Calculated properties

compound	symmetry	case	theory	result	experimental value
MgTe	I4/mmm	Ga substituting for Mg, under +1.5% of biaxial strain in the (001) plane, 1 in 16	PBEsol	a 4.239 Å; cell length c 5.858 Å; average of the 6 shortest interatomic distances from the doping site 2.953 Å; volumetric strain based on volume per atom -0.066 %	-
CrTiSb₂	-	(101̄0) thin film, approximately 14 Å thick	PBEsol	a 4.044 Å; b lattice parameter 5.715 Å; avg. NN distance rNN 2.704 Å; out-of-plane distance between the outermost atoms 12.86 Å	-
HgTe	P3221	I substituting for Te, under +2.25% of biaxial strain in the (0001) plane, 1 in 12	PBEsol	a 4.613 Å; cell length c 10.14 Å; average of the 2 shortest interatomic distances from the doping site 2.967 Å; volumetric strain based on volume per atom 1.610 %	-
B₁₂GeC₂	No. 8	point defect Hg(B) (site 2 of 8), 1 in every 24 substituted	PBEsol	a 9.327 Å; b lattice parameter 5.794 Å; cell length c 5.617 Å; average of the 6 shortest interatomic distances from the doping site 2.303 Å; volumetric strain based on volume per atom 5.648 %	-
Mg₄P₂Se	No. 123	point defect Bi(Mg) (next to 2 P and 2 Se), 1 in every 16 substituted	PBE	a 5.405 Å; cell length c 5.311 Å; average of the 4 shortest interatomic distances from the doping site 2.849 Å; volumetric strain based on volume per atom 2.124 %	-
CuW	No. 123	-	PBE	a 2.646 Å; cell length c 4.029 Å	-
Hg2AsI	R3m	Ge substituting for As, 1 in 7	PBEsol	a 4.487 Å; cell length c 22.97 Å; average of the 4 shortest interatomic distances from the doping site 2.563 Å; volumetric strain based on volume per atom -0.036 %	-
Pt₃Ti	No. 65	point defect Zr(Ti), 12.5% Zr doping, -0.5% biaxial strain in the (110) plane	PBEsol	a 5.485 Å; b lattice parameter 5.570 Å; cell length c 3.879 Å; average of the 12 shortest interatomic distances from the doping site 2.791 Å; volumetric strain based on volume per atom 0.627 %	-
Li2NiO2	Immm	-	r2SCAN	a 2.763 Å; b lattice parameter 3.765 Å; cell length c 8.846 Å	a = 2.779, b = 3.743, c = 9.026 Å (diffraction, on the paper's own axes)
ZrSnS4	P-3m1	Nb substituting for Zr, 25% Nb	PBE+D3(BJ)	a 3.616 Å; cell length c 23.00 Å; average of the 6 shortest interatomic distances from the doping site 2.522 Å; volumetric strain based on volume per atom -1.983 %	-
InSbTe₃	No. 2	-	PBE+D3(BJ)	a 4.257 Å; b lattice parameter 7.370 Å; cell length c 10.09 Å	-
orthorhombic RuB₂	-	-	PBEsol	a 2.852 Å; b lattice parameter 4.626 Å; cell length c 4.023 Å	a = 4.646, b = 2.866, c = 4.046 Å (orthorhombic, powder XRD, on the paper's own axes)